DFT results

## Pd₆HfSn (Fm3̄m)
PBEsol results
computed E_g: 0.00 eV

## VSnO₄ (I4₁md)
MACE-MPA-0 (machine-learned potential) results
remark: doubtful: the cell and its end members may not have kept one structure
mixing energy relative to SnO₂ and VO₂ in the P42/mnm structure: 23.92 meV per atom

## Pb₂CGe (Fmm2)
SevenNet-0 (machine-learned potential) results
remark: without LO-TO splitting
highest phonon wavenumber at q = 0 (without LO–TO splitting): 554 cm-1

## InGa4Sb3P2 (Imm2)
r2SCAN results
density: 5.192 g/cm³
⟨d_NN⟩: 2.481 angstrom
lattice constant a: 4.189 angstrom
b lattice parameter: 21.04 angstrom
lattice constant c: 5.956 angstrom
average distance from Sb to its 4 nearest neighbors: 2.659 angstrom

## Ba2SrSc (P4mm)
optB88-vdW results
softest optical mode frequency at q = 0 (negative if unstable): 46.75 cm-1

## BaSrGa4O8 (P-31m)
RS-DDH results
computed E_g: 5.79 eV

## Sr₂AuN (R3̄m)
PBEsol results
formation energy per atom: -0.64 eV per atom

## LiIrS₂ (P3̄m1)
PBEsol results
elastic Debye temperature θ_D: 337.8 K

## RbMg₄P₂As (P4/mmm), +3.6% uniaxial strain along [100], other dimensions held
r2SCAN results
energy relative to the unstrained structure: 8.936 meV per atom
stress along the uniaxial loading direction (positive for tension): 3.092 GPa

## ordered Cd₀.₅Zn₀.₅S₀.₇₅Se₀.₂₅ (Amm2)
PBEsol results
remark: doubtful
ε_∞ (isotropic average): 6.657
lattice thermal conductivity at room temperature, averaged over x, y and z: 8.889 W/(m K)
mean κ_lat of the monoisotopic crystal at room temperature: 9.171 W/(m K)
long-wavelength index of refraction (isotropic average): 2.580

## VSi (P213), on the lattice of WSi
OFR2 results
D(E) averaged from about 0.2 eV below to about 0.2 eV above E_F: 0.539 states/eV per atom

## YRh₃Al₂ (P6/mmm)
PET-OMat-S (machine-learned potential) results
stiffness matrix element C44: 72.32 GPa
Poisson's ratio (Hill): 0.273
longitudinal acoustic velocity (polycrystalline average): 5.754 km/s
transverse acoustic velocity v_T in polycrystalline form: 3.216 km/s
elastic Debye temperature θ_D: 414.5 K

## ZnIn₂S₂Se₂ (C2)
PBEsol results
elastic Debye temperature θ_D: 223.9 K

## Ta2CrIr (P4/mmm), -2.4% biaxial strain in the (001) plane
r2SCAN results
D(E) averaged from about 0.2 eV below to about 0.2 eV above E_F: 0.598 states/eV per atom
⟨v_F⟩: 3.783 10⁵ m/s
energy relative to the unstrained structure: 13.05 meV per atom
mean in-plane normal stress in the tension-positive convention: -5.986 GPa

## 3C-silver, +1.6% uniaxial strain along [111]
SCC-DFTB (tight binding) results
cell volume per atom: 19.4 Å3/atom
observed: unstrained Ag (Fm-3m): volume = 16.87 Å³/atom (diffraction)

## Ba₂AgAs (R3̄m)
vdW-DF3-opt1 results
cell volume per atom: 38.1 Å3/atom